[HISS] MgSc3Pd2 (P4/mmm): volume = 19.7 Å³/atom
[HSE] Ba2Nb2Se2OF2 (I4/mmm): volume = 19.5 Å³/atom
[r²SCAN] chromium nitride (P-6m2): volume = 8.0 Å³/atom; vs observed: CrN (Fm-3m): volume = 8.92 Å³/atom (diffraction)
[HSE] PbBi2TiO6 (R3): volume = 15.6 Å³/atom
[HSE] ordered AlZr0.5Ti0.5 (P4mm): volume = 17.9 Å³/atom
[HSE] Cs2Mg2CuAgSe4 (C2/m): volume = 30.4 Å³/atom
[r²SCAN] Zr2HfTi3O2 (Imm2): volume = 15.5 Å³/atom
[r²SCAN+D3(BJ)-ATM] CsRb2BiF6 (R3): volume = 22.5 Å³/atom
[MACE-MPA-0 (machine-learned potential)] MoPt (Pmma): volume = 15.2 Å³/atom
[GGA-PBEsol] Be3Mg2CdSe6 (C2): volume = 21.4 Å³/atom
[MACE-MPA-0 (machine-learned potential)] AlYGaSn (Pmmm): volume = 21.8 Å³/atom
[r²SCAN] Au2Cd (Immm): volume = 18.4 Å³/atom
[r²SCAN+D3(BJ)] ordered Ga2Se2.5S0.5 (Cm): volume = 22.7 Å³/atom
[HSE] ordered Zn0.75Cd0.25O2 (R-3): volume = 10.4 Å³/atom
[LDA] TaAu (P4/nmm): volume = 16.9 Å³/atom
[HSE] ZrAgZn2 (F-43m): volume = 17.1 Å³/atom